GeCSi4 (space group #2) | HSE06@PBE | calculated band gap: 1.05 eV
SiGe3 (space group P-4m2) | PBE+D3 | calculated band gap: 0.29 eV
strontium calcium titanium oxide (SrCaTi2O6), (100) slab, thickness of about 8 Å, with substitution of the outermost O by Se | PBE | calculated band gap: 0.94 eV
titanium orthosilicate (TiSiO4) (space group #65), (100) surface, t_film = 12.6 Å | HSE06 | calculated band gap: 2.87 eV
rock-salt PbSe (space group Fm-3m), (110) surface, 19.8 Å film | LDA | calculated band gap: 0.20 eV [experiment: bulk PbSe (Fm-3m): band gap = 0.27 eV (approximate)]
strontium gold silicide (SrAuSi3) (space group #107), (100) surface, t_film = 6.6 Å | BLYP | calculated band gap: 0.00 eV [experiment: bulk SrAuSi3 (I4mm): band gap = 0 eV (a metal, no gap)]
gallium aluminum phosphide (Ga2AlP3) (space group #44), (100) surface, t_film = 7.7 Å | SCAN | calculated band gap: 1.55 eV
copper cadmium titanium sulfide (Cu2CdTiS4) (space group #121) | PBE | calculated band gap: 0.75 eV